Task: estimate the r²SCAN result for CaLuC4 [I41/amd].
Answer: volume 14 Å³/atom

Task: estimate the r²SCAN result for Zr2TaC3 [P-3m1].
Answer: volume 12 Å³/atom

Q: What does r²SCAN give for TbTl8 [I4/mmm]?
A: The volume is 29 Å³/atom.

Task: estimate the r²SCAN result for Mo5Si6 [I4/mmm].
Answer: volume 14 Å³/atom

Task: estimate the r²SCAN result for YNiGa2 [Cmcm].
Answer: volume 18 Å³/atom
Experiment gives YNiGa2 (Cmcm) a volume of 17.18 Å³/atom (diffraction).

Task: estimate the r²SCAN result for LiMgCd2 [I4/mmm].
Answer: volume 20 Å³/atom

Q: What does r²SCAN give for alpha-PbO2-type SnO2 [Pbcn]?
A: The volume is 12 Å³/atom.
When SnO2 (P42/mnm) is measured, the volume is 11.92 Å³/atom (diffraction).

Q: What does r²SCAN give for Li5Pt3Sb4 [P-43m]?
A: The volume is 20 Å³/atom.